First-principles data

Compound, Space group, Case, Functional, Remark, Result, experiment
orthorhombic NaCr4AgO8, Pmmn, -, DFT (r2SCAN), -, largest spin moment on one atom 2.730 μB, -
tetragonal LiFeF4, I41/amd, -, DFT (PBE), not the ground state, largest spin moment on one atom 3.845 μB, -
tetragonal Mn2Au3Ni3, P-4m2, lattice fixed to that of Mn2Pd3Ni3, DFT (PBEsol), -, largest spin moment on one atom 3.744 μB, -
orthorhombic Li2MnF4, Cmmm, +2% (001) biaxial strain, DFT (PBEsol), -, "largest spin moment on one atom 4.546 μB; energy relative to the unstrained cell 1.881 meV/atom; mean in-plane stress, positive in tension 1.840 GPa", -
Cr2MoO6, Aea2, -, PBE+U, -, largest spin moment on one atom 2.960 μB, -
cubic BiFe3F12, Im-3m, -, DFT (r2SCAN), -, largest spin moment on one atom 4.300 μB, -
monoclinic CuSe2O5, C2/c, -, rev-vdW-DF2, not the ground state, largest spin moment on one atom 0.570 μB, "ordered moment 0.52 μB (monoclinic, single crystal, for Cu, 6 K, single-crystal neutron diffraction)"
MnPO3, -, nanosheet, DFT (PBEsol), not the ground state, largest spin moment on one atom 4.469 μB, -
westerveldite (FeAs), -, "(100) in-plane biaxial strain of +1.5%, no out-of-plane cell relaxation", DFT (PBEsol), -, "largest spin moment on one atom 1.008 μB; energy relative to the unstrained cell 6.354 meV/atom; mean in-plane stress, positive in tension 5.177 GPa", "unstrained FeAs (MnP type, Pnma): ordered moment 0.5 μB (for Fe, double-helical magnetic order)"
rhombohedral La4Ni3B6, R-3m, -, DFT (PBE), -, largest spin moment on one atom 0.000 μB, -
cubic Pb2FeTaO6, Fm-3m, +1% uniaxial strain parallel to [111], DFT (r2SCAN), not the ground state, "largest spin moment on one atom 3.966 μB; energy relative to the unstrained cell 0.962 meV/atom; uniaxial stress, positive in tension 2.335 GPa", "unstrained Pb2FeTaO6 (alloy, R3m): ordered moment 3.08 μB (for Fe, 10 K, neutron powder diffraction)"
orthorhombic NaCoO2, Pmmn, -, optB86b-vdW+U, -, largest spin moment on one atom 3.198 μB, -
rhombohedral BiFeO3, R3m, -, PBE+U, -, largest spin moment on one atom 4.161 μB, "BiFeO3 (R3c): ordered moment 3.8 μB (for Fe, approximate)"
InVO4, Cmcm, -, PBE+U, -, largest spin moment on one atom 0.000 μB, -
monoclinic RbCoNb2O7, P2/c, -, DFT (r2SCAN), -, largest spin moment on one atom 0.000 μB, -
CoCrS2Br2, -, sheet, HSEsol, -, largest spin moment on one atom 2.729 μB, -